First-principles data

| crystal | space group | case | method | result | expt. |
|---|---|---|---|---|---|
| AlSbO2Se2 | Cmmm | - | GGA-PBEsol | density 5.545 g/cm³; mean distance to the nearest neighbour 2.127 Å; lattice constant a 6.072 Å; lattice constant b 9.181 Å; lattice constant c 3.639 Å; mean distance from the Sb site to its 4 nearest neighbours 2.212 Å | - |
| PtIr3Sn4 | R3 | - | GGA-PBEsol | density 14.50 g/cm³; mean distance to the nearest neighbour 2.707 Å; lattice constant a 7.026 Å; lattice constant c 10.02 Å; mean distance from the Pt site to its 7 nearest neighbours 2.738 Å | - |
| ZnLaYO4 | I4mm | - | GGA-PBE | density 6.304 g/cm³; mean distance to the nearest neighbour 2.086 Å; lattice constant a 3.906 Å; lattice constant c 12.34 Å; mean distance from the Zn site to its 6 nearest neighbours 2.066 Å | - |
| Ba2CoWO6 | Fm-3m | +1.5% biaxial strain in the (001) plane | GGA-PBEsol | density 7.795 g/cm³; mean distance to the nearest neighbour 2.125 Å; shortest distance from Ba to its first shell of neighbours 2.835 Å; longest distance from Ba to its first shell of neighbours 2.879 Å; strain normal to the (001) plane -1.686 % | - |
| IrCo3 | Pm-3m | - | GGA-PBEsol | density 13.55 g/cm³; lattice constant a 3.563 Å; mean distance from the Ir site to its 12 nearest neighbours 2.519 Å | - |
| Sn2C3 | R3m | - | rev-vdW-DF2 | density 6.305 g/cm³; mean distance to the nearest neighbour 1.949 Å; lattice constant a 3.147 Å; lattice constant c 50.38 Å; mean distance from the Sn site to its first shell of neighbours 2.119 Å | - |
| ferroelectric LiNbO3 | R3c | - | GGA-PBE | density 4.518 g/cm³; mean distance to the nearest neighbour 1.924 Å; lattice constant a 5.185 Å; lattice constant c 14.00 Å; shortest distance from Nb to another atom 1.885 Å | density = 4.64 g/cm³ (trigonal, X-ray density), a = 5.148, c = 13.863 Å (trigonal, 298 K) |
| rock-salt titanium carbide | Fm-3m | - | GGA-PBEsol | density 5.009 g/cm³; mean distance to the nearest neighbour 2.149 Å; lattice constant a 4.298 Å; mean distance from the Ti site to its 6 nearest neighbours 2.149 Å | density = 4.93 g/cm³ (face-centred cubic, 298 K), a = 4.33 Å (fcc) |
| palladium | Cmcm | - | r²SCAN | density 11.26 g/cm³; mean distance to the nearest neighbour 2.662 Å; lattice constant a 2.662 Å; lattice constant b 8.759 Å; lattice constant c 2.691 Å; shortest distance from Pd to another atom 2.662 Å | Pd (Fm-3m): density = 12.02 g/cm³ (at STP) |
| TaSbSe5 | I4mm | - | GGA-PBE | density 3.523 g/cm³; mean distance to the nearest neighbour 2.510 Å; lattice constant a 6.609 Å; lattice constant c 15.05 Å; mean distance from the Se site to its 2 nearest neighbours 2.662 Å | - |
| L12 ScGa3 | Pm-3m | - | GGA-PBEsol | density 6.345 g/cm³; mean distance to the nearest neighbour 2.865 Å; lattice constant a 4.052 Å; mean distance from the Ga site to its 12 nearest neighbours 2.865 Å | a = 4.092 Å (cubic AuCu3-type, powder X-ray diffraction) |
| Ti2SnPb3O9 | Pmm2 | - | GGA-PBE | density 7.424 g/cm³; mean distance to the nearest neighbour 2.025 Å; lattice constant a 3.866 Å; lattice constant b 11.59 Å; lattice constant c 4.892 Å; mean distance from the Sn site to its 5 nearest neighbours 2.046 Å | - |
| SnSSe | P3m1 | P3m1 atomic arrangement with 10% mixed pairs | PBE+D3(BJ) | density 5.317 g/cm³; mean distance to the nearest neighbour 2.650 Å; lattice constant a 3.749 Å; lattice constant c 29.47 Å | - |
| Ta3Nb | Fm-3m | - | GGA-PBEsol | density 14.96 g/cm³; mean distance to the nearest neighbour 2.841 Å; lattice constant a 6.560 Å; mean distance from the Ta site to its 8 nearest neighbours 2.841 Å | - |
| RuSi2 | Fm-3m | - | GGA-PBEsol | density 5.853 g/cm³; mean distance to the nearest neighbour 2.438 Å; lattice constant a 5.630 Å; mean distance from the Ru site to its 8 nearest neighbours 2.438 Å | - |
| AlGaIn2Sb4 | Pm | - | GGA-PBE | density 5.089 g/cm³; mean distance to the nearest neighbour 2.738 Å; lattice constant a 7.463 Å; lattice constant b 4.527 Å; lattice constant c 7.856 Å; β of the conventional cell 90.02 ° | - |
| M'-type lutetium tantalate | - | - | GGA-PBEsol | density 10.07 g/cm³; mean distance to the nearest neighbour 1.967 Å; lattice constant a 5.028 Å; lattice constant b 5.332 Å; lattice constant c 5.198 Å; β of the conventional cell 96.17 ° | a = 5.237, b = 5.424, c = 5.058 Å (M'-type fergusonite, P2/a, ceramic, P2/a setting, powder XRD, on the paper's own axes); LuTaO4 (phase not stated): density = 9.75 g/cm³ |
| BaZnOSe | Pm | - | GGA-PBE | density 5.336 g/cm³; mean distance to the nearest neighbour 2.270 Å; lattice constant a 7.222 Å; lattice constant b 3.843 Å; lattice constant c 13.37 Å; β of the conventional cell 92.91 ° | - |
| MoNbCo6 | P4/mmm | - | r²SCAN | density 9.839 g/cm³; mean distance to the nearest neighbour 2.505 Å; lattice constant a 3.577 Å; lattice constant c 7.154 Å; mean distance from the Mo site to its 12 nearest neighbours 2.508 Å | - |
| PdAgNaH4 | P4/nmm | - | GGA-PBE | density 4.722 g/cm³; mean distance to the nearest neighbour 1.881 Å; lattice constant a 5.236 Å; lattice constant c 6.191 Å | - |
| SnZr3Ba4O12 | P4/mmm | - | r²SCAN | density 6.410 g/cm³; mean distance to the nearest neighbour 2.257 Å; lattice constant a 4.194 Å; lattice constant c 16.70 Å; mean distance from the Sn site to its 6 nearest neighbours 2.078 Å | - |
| tin dioxide | C2221 | - | GGA-PBE | density 3.559 g/cm³; mean distance to the nearest neighbour 1.953 Å; lattice constant a 5.733 Å; lattice constant b 10.06 Å; lattice constant c 9.755 Å; mean distance from the Sn site to its 4 nearest neighbours 1.962 Å | SnO2 (rutile, P42/mnm): density = 6.85 g/cm³ |
| HAlO2 | Pmn21 | - | GGA-PBEsol | density 3.562 g/cm³; mean distance to the nearest neighbour 1.361 Å; lattice constant a 2.841 Å; lattice constant b 4.186 Å; lattice constant c 4.703 Å; shortest distance from Al to another atom 1.885 Å | density = 3.533 g/cm³ (δ), a = 2.83 Å (single crystal, 295 K, single-crystal X-ray diffraction, on the paper's own axes) |
| Pb2SeTe | P-6m2 | at 8 GPa | GGA-PBEsol | density 7.856 g/cm³; mean distance to the nearest neighbour 2.894 Å; mean distance from the Pb site to its 4 nearest neighbours 2.924 Å | - |